Computed values

alpha-gallium oxide (R-3c)
functional: vdW-DF3-opt2
electron band mass: 0.22 m_e
observed: Ga2O3 (alpha (corundum, rhombohedral), R-3c): electron mass = 0.297 m_e (film, in the basal plane, infrared ellipsometry)

HfZr$_{3}$Se$_{12}$ (Cm), uniaxial strain ∥ [010]: +1.5%
functional: r2SCAN+D3(BJ)
electron band mass: 0.41 m_e

C18H10Cl2O2S2 (P-1), at 3 GPa
functional: DFT (LDA)
remark: doubtful
directionally averaged hole effective mass (harmonic mean): 3.088 m_e

Ga2SbAs (P-6m2)
functional: BEEF-vdW
calculated energy gap: 0.00 eV
observed: GaAs0.5Sb0.5 (alloy, F-43m): band gap = 0.81 eV